Nb (columbium) (No. 229) was studied in r2SCAN, where its volume equals 18.0 Å³/atom. In experiments on it, the volume is 18.07 Å³/atom (diffraction). Sc₂GaAlO₆ (No. 187) ((0001) biaxial strain, ε = -1.2%) was studied in r2SCAN, where its volume equals 10.6 Å³/atom.